With GGA-PBEsol, we obtain for the (110) surface of K3NbSe2Te2 in Fmm2 (12.1 Å film) a theoretical energy gap of 1.41 eV.
Calculations on the CuIr4 (101) surface in #87 (6.4 Å thick) with vdW-DF-cx yield a theoretical energy gap of 0.00 eV.
Calculations on the Pt3Ru2 (10-11) surface in #166 (4.7 Å thick) with HSEsol yield a theoretical energy gap of 0.00 eV.
Calculations on the Mo3Hf2Si4 (010) surface in #14 (13.4 Å thick) with HSE yield a theoretical energy gap of 0.00 eV.
Calculations on a sheet of NbF4 in I4/mmm (1 layer) with HSE06+D3(BJ) yield a theoretical energy gap of 0.00 eV.
With r²SCAN, we obtain for the (110) surface of Ti5Rh4Pt in P4/mmm (4.1 Å film) a theoretical energy gap of 0.00 eV.
Calculations on NbTa4C5 in #87 with HSE12s yield a theoretical energy gap of 0.00 eV.
Calculations on a nanosheet of Sn2ZrS6 in #162 (1 monolayer) with evGW0@PBEsol yield a theoretical energy gap of 2.72 eV.
Calculations on the (110) surface of MgHfPtZn in F-43m (9.1 Å film) with HSE yield a theoretical energy gap of 0.00 eV.
With OFR2, we obtain for ZnMgTe2 in #33 a theoretical energy gap of 2.05 eV.
With BLYP, we obtain for Zr3CP in #63 a theoretical energy gap of 0.00 eV.
Calculations on the AlNiSc2 (110) surface in #123 (11.3 Å thick) with HSE yield a theoretical energy gap of 0.00 eV.
With r²SCAN, we obtain for the PtRh (110) surface in #141 (5.4 Å thick) a theoretical energy gap of 0.00 eV.
With r²SCAN, we obtain for TaLaCa2O6 in #12 a theoretical energy gap of 3.94 eV.
With HSE, we obtain for the hafnium(IV) oxide (100) surface in #60 (9.8 Å thick) a theoretical energy gap of 5.53 eV. In the lab, bulk HfO2 (monoclinic, P21/c) shows a band gap of 5.8 eV.
With HSE, we obtain for the InBa2O3Br (100) surface in #129 (10.6 Å thick) a theoretical energy gap of 2.75 eV.
Calculations on the (10-10) surface of ZrCoC in P-62m (5.1 Å film) with HSE yield a theoretical energy gap of 0.00 eV.
With HISS, we obtain for the (0001) surface of Ni3Ge2 in R-3m (18.3 Å film) a theoretical energy gap of 0.00 eV.
With HSE, we obtain for the Al8In (100) surface in #139 (13.2 Å thick) a theoretical energy gap of 0.00 eV.
Calculations on the NiTa8 (110) surface in #139 (13.5 Å thick) with r²SCAN+rVV10 yield a theoretical energy gap of 0.00 eV.
Calculations on the AlZnRhIr (110) surface in #216 (6.3 Å thick) with HSE yield a theoretical energy gap of 0.00 eV.
Calculations on V2BaF12 in #1 with HSE06+D3(BJ) yield a theoretical energy gap of 4.98 eV.
With GGA-PBEsol, we obtain for W2VNbSi2C6 in #8 a theoretical energy gap of 0.00 eV.
Calculations on TaW2Mo5 in I4/mmm with HSE yield a theoretical energy gap of 0.00 eV.
Calculations on Pd2Co in #139 with HSE yield a theoretical energy gap of 0.00 eV.
With HSEsol, we obtain for Cu2PdSc2 in #127 a theoretical energy gap of 0.00 eV.
With HSE, we obtain for the NaKC2 (010) surface in #62 (8.2 Å thick) a theoretical energy gap of 4.57 eV.
With HSE, we obtain for Sc4Pd2Ag in R-3m a theoretical energy gap of 0.00 eV.
Calculations on the V2BiYO8 (100) surface in #119 (3.6 Å thick) with r²SCAN yield a theoretical energy gap of 3.54 eV. When bulk Bi0.5Y0.5VO4 (alloy, I41/amd) is measured, the band gap is 2.7 eV (diffuse reflectance onset).
With r²SCAN, we obtain for the NiCuSrP2 (100) surface in #119 (6.0 Å thick) a theoretical energy gap of 0.00 eV.
With GW (G0W0 from HSE06), we obtain for scheelite-type strontium tungsten oxide a theoretical energy gap of 7.12 eV.
Calculations on Zr2Hf2C2SO in #10 with SCAN yield a theoretical energy gap of 0.00 eV.